First-principles data

Boltzmann equation in PET-MAD, on a structure that the potential relaxed and DFT didn't run on MgZnO2 (P-4m2), temperature: 300, grain: 20 finished: coherence (tunnelling) conductivity normalised to total κL at 300 K (BTE, MLIP force constants) = 0.34 %, fractional four-phonon scattering rate Γ4/Γ_tot of heat-carrying phonons at 300 K from the Boltzmann transport equation (BTE) using an ML interatomic potential = 5.9 %, κ-weighted median phonon MFP (MLIP, BTE, 300 K) = 73.1 nm, lattice thermal conductivity along the a axis at 300 K from the Boltzmann transport equation with a machine learning interatomic potential = 43.64 W/mK, lattice thermal conductivity κb at 300 K from BTE calculations with an ML potential = 43.64 W/mK, κL along c at 300 K (MLIP-BTE) = 31.29 W/mK
r2SCAN meta-GGA run on GaAl2F7 (gallium aluminum fluoride) (No. 26) finished: magnetic moment per atom = 0.00 μ_B/atom
HSE06 hybrid DFT run on TlNbSe3 (P21/c) finished: computed Eg = 0.67 eV
at 0 K, r2SCAN+rVV10 run on NaPrSnSe3 (sodium praseodymium tin selenide) (No. 5) finished: max. clamped EO coefficient rij = 19.53 pm/V, maximum clamped electro-optic figure of merit n³r = 516.9 pm/V, maximum clamped electro-optic figure of merit n³r/ε (ε along the field) = 13.87 pm/V
r2SCAN meta-GGA run on VRuRh5Ir (Immm) finished: ΔEf = -0.20 eV/atom
r2SCAN with the gap of G₀W₀@r2SCAN, with independent particles run on Tl2AgBrCl2 (Cmmm), gap: G0W0, wavelength: 193, period: 100, width: 30, height: 150 finished: Re(ñ) of the film at 193 nm = 2.47, 193 nm k value of the film = 1.36
r2SCAN meta-GGA run on Mn2Fe3Co3 intermetallic (No. 47) finished: maximum magnetic moment on an individual atom = 3.26 μ_B, saturation magnetization = 2.45 T, Fermi-level spin polarization magnitude = 35 %, E(lowest non-FM order) − E(FM) = 78 meV per magnetic atom
r2SCAN meta-GGA run on KNa4LiAlAs3 (No. 2) finished: magnetic moment per atom = 0.00 μ_B/atom
r2SCAN+U run on Cs4Ni3O5(O2) (No. 12) finished: volumetric mass density = 4.23 g/cc, energy above the convex hull of competing phases = 71 meV per atom
G₀W₀@r2SCAN run on TaRe3C2 (tantalum rhenium carbide) (No. 187) finished: inelastic lifetime τ of 2 eV electrons in the G0W0 approximation = 12.2 fs, G0W0 electron inelastic mean free path at 2 eV = 6.4 nm, G0W0 electron inelastic mean free path at 5 eV = 1.1 nm, inelastic lifetime τ of 2 eV holes in the G0W0 approximation = 6.8 fs, hole λ_inel (2 eV, G₀W₀) = 2.3 nm
r2SCAN+rVV10 run on LuNbO3 (Ima2) finished: V/N = 12.2 Å3/atom
r2SCAN+rVV10 run on CsPrS2 (cesium praseodymium sulfide) (No. 166) finished: ΔEf = -2.12 eV/atom
r2SCAN meta-GGA run on Li5Ga2Al2 intermetallic (No. 164), spin-orbit: if heavy finished: r2SCAN electron-phonon resistivity at 300 K in the lowest-resistivity direction, including any SOC correction = 11.46 μΩ·cm, resistivity along the most resistive direction divided by that along the least resistive (r²SCAN, any spin-orbit correction included) = 1.04, phonon-limited resistivity at 77 K from the Ziman formula (r2SCAN, including any spin-orbit correction) = 1.28 μΩ·cm, r2SCAN phonon-limited temperature coefficient of resistivity α at 300 K with any correction for spin-orbit coupling = 0.399 % per K, Drude momentum relaxation time of electrons at 300 K in r2SCAN, with any spin-orbit coupling correction included = 18.5 fs, Drude plasma frequency from r2SCAN, SOC-corrected where applicable = 4.74 eV
r2SCAN+rVV10 with the gap of HSE06, with independent particles run on 2H-WSe2 (No. 194) finished: 365 nm k value of the film = 1.82, Re(ñ) of the film at 365 nm = 3.83
r2SCAN meta-GGA run on Er2Ni2Si3 (Cmcm) finished: ΔEf = -0.84 eV/atom
r2SCAN meta-GGA run on La3Cu3BiAs3 (lanthanum copper bismuth arsenide) (No. 161) finished: bulk elastic modulus = 75 GPa
r2SCAN+U run on HgHfV2O8 (mercury hafnium vanadium oxide) (No. 82), temperature: 300 finished: phonon thermal conductivity κph in the direction where it is highest, from the Boltzmann equation with r2SCAN+U at 300 K = 3.30 W/mK, orientation-averaged κph at 300 K with all elements monoisotopic (Boltzmann transport, r2SCAN with a Hubbard U correction) = 3.00 W/mK, four-phonon contribution to the total scattering rate of heat-carrying phonons at 300 K (BTE, r2SCAN+U) = 4.5 %, MFP above which phonons contribute half of κL at 300 K from the Boltzmann transport equation with r²SCAN+U = 13.1 nm, r2SCAN+U phonon thermal conductivity in the a direction at 300 K from Boltzmann transport theory = 3.30 W/mK, b-axis κL at 300 K from the phonon BTE with r2SCAN+U = 3.30 W/mK
r2SCAN meta-GGA run on YMg2Zr5CN7 (No. 107) finished: magnetic moment per atom = 0.00 μ_B/atom
strained cells' stresses (r2SCAN+rVV10) run on antimonselite (Sb2Se3), temperature: 600, bands: hse06, carriers: electrons, doping: 19 finished: longitudinal elastic constant supplied to AMSET = 45 GPa
r2SCAN+rVV10 run on Al2WSiON4 (No. 156) finished: shear modulus G = 80 GPa, Young's modulus = 201 GPa
r2SCAN, for the best-conducting or the mean polarisation run on Li7Pb2 (P-3m1) finished: lowest plasmon excitation energy (polarization-averaged or polarized along the best-conducting direction) = 1.17 eV
a learned potential, on a structure that the potential relaxed and DFT didn't run on TaReB2 (Amm2) finished: V_MLIP (MLIP-relaxed geometry, not DFT-relaxed) = 10.52 Å3/atom, MLFF formation energy E_form of the MLFF-optimised structure without DFT re-optimisation = -0.480 eV/atom, energy relative to competing phases from a machine-learning potential, on a geometry optimized with the potential but not with DFT = 132 meV per atom
r2SCAN+rVV10 run on Cs2BiTe2I (No. 164), (01-13) surface finished: γ_surf = 0.26 J m⁻²
r2SCAN+U run on Cu5V2O8 (copper vanadium oxide) (No. 81) finished: ΔEf = -1.40 eV/atom
HSE06 hybrid DFT run on Al5C3N (P63/mmc) finished: computed Eg = 2.31 eV; vs lab value: Al5C3N (alloy, P63/mmc): band gap = 2.2 eV
Boltzmann equation in r2SCAN+U run on Ni2TiO4 (nickel titanium oxide) (No. 227), temperature: 300 (remark: without scattering by spins) finished: average lattice thermal conductivity at 300 K from the Boltzmann transport equation with r2SCAN+U = 24.29 W/mK, smallest principal value of the lattice thermal conductivity tensor at 300 K from the Boltzmann transport equation with r²SCAN+U = 24.29 W/mK, lattice thermal conductivity anisotropy κ_max/κ_min at 300 K (r2SCAN+U, BTE) = 1.00
r2SCAN meta-GGA run on Ni4Si (nickel silicide) (No. 87) finished: bulk elastic modulus = 237 GPa
r2SCAN meta-GGA run on Ac2O3 (Cmcm) finished: V/N = 18.4 Å3/atom; vs lab value: Ac2O3 (P-3m1): volume = 18.16 Å³/atom (diffraction)
r2SCAN meta-GGA run on ordered In0.25Ga0.75N (No. 186) finished: shear modulus G = 93 GPa, Young's modulus = 239 GPa
r2SCAN meta-GGA run on MgBeSi (F-43m) finished: bulk elastic modulus = 81 GPa
r2SCAN meta-GGA run on TaTe (tantalum telluride) (No. 187) finished: volumetric mass density = 11.98 g/cc, energy above the convex hull of competing phases = 563 meV per atom, cohesive energy per atom = 4.92 eV/atom, electronic DOS g(EF) = 0.66 per eV per atom
r2SCAN meta-GGA run on KMo4O6 (P4/mbm), (100) surface finished: work function φ = 5.01 eV